compound, space group, case, measured, functional, remark, result
ThSi2-type Si2Y, "I4_1/amd, tetragonal", "Pt substituting for Si, sublattice concentration 1/20", -, PBEsol, -, substitution energy -2.86 eV
BiSbSc2Se6, "Cm, monoclinic", -, -, HISS+SOC, doubtful: it includes the strain energy of another functional's geometry, energy of mixing from ScBiSe3 and ScSbSe3 in the R3m structure -1.820 meV/atom
BaCoLa2O12SrTe2, "R3, rhombohedral", -, -, r²SCAN, -, bulk modulus 112 GPa
B2 NiMn, Pm-3m, "Cd substituting for Mn, 1 in 16", -, r²SCAN, -, substitution energy 0.96 eV
Ag2AsNaO4, "I-42m, tetragonal", -, -, PBEsol, doubtful, hole mass (harmonic mean over directions) 2.894 m_e
Sr4Hf3ZrO12, P-1, "As substituting for O (site 6 of 6), 1 in 24", -, MACE-MPA-0 (machine-learned potential), -, substitution energy 7.95 eV
gurimite (Ba3O8V2), -, "Na substituting for Ba (6-fold site), sublattice concentration 1/6", "undoped Ba3O8V2 (R-3m): band gap = 3.8 eV (powder, diffuse reflectance)", HSE06, -, computed widest gap near the Fermi level 4.644 eV; computed gap between filled and empty levels 0.000 eV; net spin moment of the cell 1 μB; largest spin moment on one atom 0.314 μB
Sr5Se4Te, I4/m, "S substituting for Se, 1 in 16", -, HSE06, -, lattice constant a 10.03 Å; lattice constant c 6.364 Å; mean distance from the doped site to its 6 nearest neighbours 3.105 Å; change in volume per atom -0.526 %
CuI3, P-1, "neutral O interstitial, 32-atom cell", -, LDA, -, density of states within about 0.4 eV of the Fermi level 0.598 states/eV per atom
Cd3Mg2S4Se, "Imm2, orthorhombic", "Te substituting for S (site 2 of 4), sublattice concentration 1/20", -, r2SCANh, -, computed widest gap near the Fermi level 2.668 eV; computed gap between filled and empty levels 2.668 eV
(010) CdHK2Sb surface, "P2_1/m, monoclinic", 9.6 Å thick film, -, r²SCAN, -, computed smallest direct gap 1.699 eV
(100) Os2PuSi2 surface, "I4/mmm, tetragonal", 4.1 Å thick film, -, r²SCAN, doubtful, magnetic moment 0.72 μB per atom
O4Pb3, "P4_2/mbc, tetragonal", -, formation enthalpy = -718.4 kJ/mol (298.15 K), rSCAN, doubtful: it includes the strain energy of another functional's geometry, formation energy -1.26 eV per atom
Sc5Si3, "I4/mcm, tetragonal", -, "Sc5Si3 (P63/mcm): band gap = 0 eV (metallic, no gap)", HSE06, -, computed band gap 0.00 eV
Mo3Nb3Pt2, "R32, rhombohedral", -, -, PBEsol, -, formation energy -0.28 eV per atom
(0001) AgPt8 surface, "P-31m, trigonal", 20.4 Å thick film, -, LDA, -, computed band gap 0.00 eV
L12 In3U, -, -, ordered moment = 1 μB (for U), PBEsol, -, density of states within about 0.4 eV of the Fermi level 1.479 states/eV per atom; largest spin moment on one atom 2.409 μB
hexagonal Br3La, -, -, volume = 30.98 Å³/atom (diffraction), HSE06, -, volume 31.8 Å³ per atom
Al3AsGaSb3, "R3m, rhombohedral", -, -, PBEsol, doubtful: the gap is so narrow that the bands may be inverted, hole mass (harmonic mean over directions) 0.179 m_e
(100) BaCaLa surface, "P4/nmm, tetragonal", 7.8 Å thick film, -, PBEsol, -, work function 2.65 eV
SrLu2O4, Cmcm, "Ca substituting for Sr, 1 in 4", -, r2SCAN+rVV10, -, substitution energy -0.12 eV
AlCo2Mn, -, "(110) film, around 10 angstroms thick, outermost aluminum swapped out for tin", -, r²SCAN, -, density of states within about 0.2 eV of the Fermi level 0.519 states/eV per atom; spin polarisation near the Fermi level 8.74 %; largest spin moment on one atom 3.255 μB
(100) CoLaOP surface, "P4/nmm, tetragonal", 7.8 Å thick film, -, PBEsol, -, density of states within about 0.2 eV of the Fermi level 0.370 states/eV per atom; largest spin moment on one atom 0.000 μB
SrSnO3, Imma, "Y substituting for Sr, 1 in 6", -, r²SCAN, -, substitution energy -0.18 eV
Co2Ge3Hf3Pt, "Amm2, orthorhombic", -, -, PBEsol, -, density of states within about 0.4 eV of the Fermi level 0.636 states/eV per atom
Sc4Pd2AuIn, R-3m, -, -, PBEsol, -, formation energy -0.76 eV per atom
Ba4PdAu, C2/c, "(001) surface, 12.7 Å film", -, HISS, -, density of states within about 0.2 eV of the Fermi level 0.763 states/eV per atom
HfNi2Si3Ti2, "Pm, monoclinic", -, -, HSE06, -, density of states within about 0.4 eV of the Fermi level 0.590 states/eV per atom
Br3ClLi8O2, "Amm2, orthorhombic", -, -, r²SCAN, -, hole mass (harmonic mean over directions) 1.816 m_e; energy of mixing from Li4OBr2 and Li4OCl2 in the I4/mmm structure 3.111 meV/atom
AuIr3Si4Y2, "C222, orthorhombic", "As substituting for Si (site 2 of 3), sublattice concentration 1/12", -, SOGGA, doubtful: it includes the strain energy of another functional's geometry, substitution energy 0.82 eV
LaMnAl3, Pm-3m, "neutral Al-on-La antisite, 40-atom cell, from the pure elements", -, PET-OMat-S (machine-learned potential), -, formation energy 3.10 eV
(110) AlMgPdPt surface, "F-43m, cubic", 8.7 Å thick film, -, mBEEF, -, work function 4.61 eV